First-principles data

Calculations on scheelite-type CaMoO4 ([110]–[001] shear strain: +2.25%) with ωB97X yield a theoretical bandgap energy of 10.21 eV. Experiment gives unstrained CaMoO4 (tetragonal scheelite, I41/a) a band gap of 4.5 eV (single crystal, optical absorption). Calculations on CaO5Ti2 (P-1) with SevenNet-0 (machine-learned potential) (remark: without LO-TO splitting) yield a highest phonon wavenumber at q = 0 (without LO–TO splitting) of 813 cm^-1.